Ca2VO3 [Immm], substitutional Cl impurity at the O site (Cl(O)) (site 1 of 2), sublattice concentration 1/24
functional: DD-r2SCANH
theoretical largest energy gap near the Fermi level: 1.927 eV
theoretical gap between the highest occupied and lowest unoccupied levels: 1.927 eV
total spin moment per cell: 1 μ_B
maximum local spin moment: 2.849 μ_B

PbCd5S3Te3 [Cm]
functional: DD-PBE0+SOC
theoretical largest energy gap near the Fermi level: 1.509 eV
theoretical gap between the highest occupied and lowest unoccupied levels: 1.509 eV

K2ZnO2 [Ibam], Rb substituting for K, 1 in 12
functional: MN12-SX
theoretical largest energy gap near the Fermi level: 3.382 eV
theoretical gap between the highest occupied and lowest unoccupied levels: 3.382 eV

In2S3 [R-3c]
functional: GW (G₀W₀@r2SCAN)
theoretical largest energy gap near the Fermi level: 1.244 eV
theoretical gap between the highest occupied and lowest unoccupied levels: 1.244 eV
experimental value: In2S3 (β, I41/amd): band gap = 2.1 eV (indirect)

clinopyroxene magnesium metagermanate [C2/c], substitutional B impurity at the Ge site (BGe), x_B = 25%
functional: HISS
remark: doubtful
theoretical largest energy gap near the Fermi level: 3.884 eV
experimental value: undoped MgGeO3 (Pbca): optical gap = 5.68 eV (polycrystal, 295 K, diffuse reflectance)

CaAl4O7 (calcium dialuminate) [C2/c], substitutional Ge impurity at the O site (GeO) (site 1 of 4), sublattice concentration 1/28
functional: DFT-HSE06
theoretical largest energy gap near the Fermi level: 2.558 eV
theoretical gap between the highest occupied and lowest unoccupied levels: 2.558 eV

ordered Ge0.125Si0.875 [Pmma], neutral Si antisite on the Ge site (SiGe), supercell of 32 atoms
functional: evGW0@PBEsol
theoretical largest energy gap near the Fermi level: 0.756 eV
theoretical gap between the highest occupied and lowest unoccupied levels: 0.756 eV

Rb2TeO4 (rubidium tellurate) [I4/mmm], neutral interstitial F atom (F(i)), supercell of 35 atoms
functional: HISS
theoretical largest energy gap near the Fermi level: 3.232 eV
theoretical gap between the highest occupied and lowest unoccupied levels: 0.242 eV
total spin moment per cell: 1 μ_B
maximum local spin moment: 0.272 μ_B

SrCuSeF [P4/nmm], S substituting for Se, 1 in 8
functional: DFT-r2SCAN
theoretical largest energy gap near the Fermi level: 1.789 eV
theoretical gap between the highest occupied and lowest unoccupied levels: 1.789 eV
experimental value: SrCuSeF (P4/nmm): optical gap = 2.8 eV (at an unstated temperature, by optical transmission, on a film)

Rb2NaAsF6 [Fm-3m]
functional: sX-LDA
theoretical largest energy gap near the Fermi level: 5.707 eV
theoretical gap between the highest occupied and lowest unoccupied levels: 5.707 eV

RbNaMg2Bi2 [P4mm], neutral vacancy on the Na sublattice (VNa), supercell of 24 atoms
functional: DFT-HSE06
theoretical largest energy gap near the Fermi level: 0.564 eV
theoretical gap between the highest occupied and lowest unoccupied levels: 0.000 eV
maximum local spin moment: 0.102 μ_B

Sn3S4Se2, sheet
functional: DFT-HSE06
theoretical largest energy gap near the Fermi level: 1.792 eV
theoretical gap between the highest occupied and lowest unoccupied levels: 1.792 eV

M-yttrium niobate, substitutional Br impurity at the O site (BrO) (4-fold site), sublattice concentration 1/16
functional: SCAN
theoretical largest energy gap near the Fermi level: 3.103 eV
theoretical gap between the highest occupied and lowest unoccupied levels: 0.518 eV
experimental value: undoped YNbO4 (monoclinic fergusonite, C2/c): band gap = 4.56 eV (powder, 300 K, diffuse reflectance)

beta-HgS [F-43m], Zn substituting for Hg, 12.5% Zn
functional: r2SCAN0
remark: doubtful: differences from other cells or methods may come from unequal k-meshes, smearings or other settings
theoretical largest energy gap near the Fermi level: 1.547 eV
theoretical gap between the highest occupied and lowest unoccupied levels: 1.547 eV
experimental value: HgS (F-43m): optical gap = 0.54 eV (film, absorption edge from transmission and reflection)

K8Au2TeCl5 [Cmmm], distant pair
functional: r2SCAN+rVV10
remark: doubtful: the cells may be in different spin or electronic states, so their differences needn't come from the stated change
theoretical largest energy gap near the Fermi level: 2.835 eV
theoretical gap between the highest occupied and lowest unoccupied levels: 0.148 eV

Cs2NaLiTe2 [P-4m2]
functional: DFT-HSE06
theoretical largest energy gap near the Fermi level: 2.954 eV
theoretical gap between the highest occupied and lowest unoccupied levels: 2.954 eV

In3GaAs2Sb2 [Pmm2], Bi substituting for Sb, 1 in 8
functional: HSE12
theoretical largest energy gap near the Fermi level: 0.262 eV
theoretical gap between the highest occupied and lowest unoccupied levels: 0.262 eV

tetragonal silver gallium sulfide, substitutional Bi impurity at the Ag site (BiAg), x_Bi = 25%
functional: DFT-r2SCAN
remark: doubtful: the moment doesn't fit the electron count, so bands are partly filled on this k-mesh
theoretical largest energy gap near the Fermi level: 0.859 eV
theoretical gap between the highest occupied and lowest unoccupied levels: 0.000 eV
experimental value: undoped AgGaS2 (chalcopyrite, I-42d): band gap = 2.69 eV (300 K, direct)

CdZnO2 [Cmmm], neutral O vacancy (next to 2 Zn), 32-atom cell
functional: DD-r2SCANH
theoretical largest energy gap near the Fermi level: 2.448 eV
theoretical gap between the highest occupied and lowest unoccupied levels: 2.448 eV

Bi2OSF2 [Pmc2_1], substitutional Sb impurity at the Bi site (SbBi) (7-fold site), sublattice concentration 1/8
functional: HSE06+D3(BJ)
theoretical largest energy gap near the Fermi level: 3.481 eV
theoretical gap between the highest occupied and lowest unoccupied levels: 3.481 eV

Si [Ia-3], Co substituting for Si, 1 in 64
functional: DFT-HSE06
remark: doubtful
theoretical largest energy gap near the Fermi level: 0.240 eV
theoretical gap between the highest occupied and lowest unoccupied levels: 0.000 eV
experimental value: undoped Si (Ia-3): band gap = 0.03 eV (far-infrared transmission)

Li5AuO4 [C2/m], substitutional S impurity at the O site (SO), sublattice concentration 1/16
functional: AM05
theoretical largest energy gap near the Fermi level: 1.945 eV
theoretical gap between the highest occupied and lowest unoccupied levels: 1.945 eV

BaOsTeO6 [P312], neutral interstitial O (O(i)), supercell of 27 atoms
functional: DFT-HSE06
theoretical largest energy gap near the Fermi level: 1.550 eV
theoretical gap between the highest occupied and lowest unoccupied levels: 1.550 eV
total spin moment per cell: 2 μ_B
maximum local spin moment: 0.620 μ_B

Sc2In3AlN6 [Pmm2], neutral Sc antisite on the In site (ScIn) (site 3 of 3), supercell of 48 atoms
functional: DFT-r2SCAN
theoretical largest energy gap near the Fermi level: 1.592 eV
theoretical gap between the highest occupied and lowest unoccupied levels: 1.592 eV